Calculated properties

- AuI, two-dimensional crystal: hybrid DFT (HSE06) calculated smallest direct gap 3.322 eV
- LaY₃N₄ (Cmmm, no. 65), +2% biaxial strain in the (001) plane: WC (remark: doubtful: the gap is so narrow that the bands may be crossed or inverted) calculated band gap 0.06 eV
- La2O2Te (I4/mmm), +1% biaxial strain in the (001) plane: DFT-PBE (remark: doubtful) static dielectric constant 26.0
- InAuAl₂P₄ (Pmm2, no. 25): PET-OMAD-S (machine-learned potential) formation energy -0.21 eV/atom
- ordered In₀.₅Al₀.₅As₀.₅P₀.₅ (R3m, no. 160): SevenNet-l3i5 (machine-learned potential) volume 24.7 Å³/atom
- LiLaAg₂ (P4/mmm, no. 123), -0.8% uniaxial strain along [110]: PET-OMAD-S (machine-learned potential) volume 22.9 Å³/atom
- ordered Cd₀.₅Zn₀.₅Se₀.₅Te₀.₅ (R3m, no. 160), +1.2% biaxial strain in the (10-10) plane: DFT (LDA) lowest optical phonon at the zone centre (negative if imaginary) 35.73 cm⁻¹
- ordered Sc₀.₅Ga₀.₅N (R3̄m, no. 166): PBEsol+SOC calculated band gap 1.37 eV
- Ca₂Zr₂Ni₃O₈ (I4/mmm, no. 139): MACE-MPA-0 (machine-learned potential) lowest optical phonon at the zone centre (negative if imaginary) -159.0 cm⁻¹
- anatase-type SnO₂ (I4₁/amd, no. 141): DFT (r2SCAN) mean electron effective mass 0.24 m_e; vs measured: SnO2 (rutile, P42/mnm): electron mass 0.24 m_e
- InAlO₃ (R3c, no. 161), +0.5% biaxial strain in the (10-10) plane: GW (G₀W₀@PBEsol) calculated smallest direct gap 3.809 eV
- MnTe (P6₃/mmc, no. 194): DFT-PBE (remark: not the ground state) volume 22.9 Å³/atom; vs measured: MnTe (Fm-3m): volume 26.73 Å³/atom (diffraction)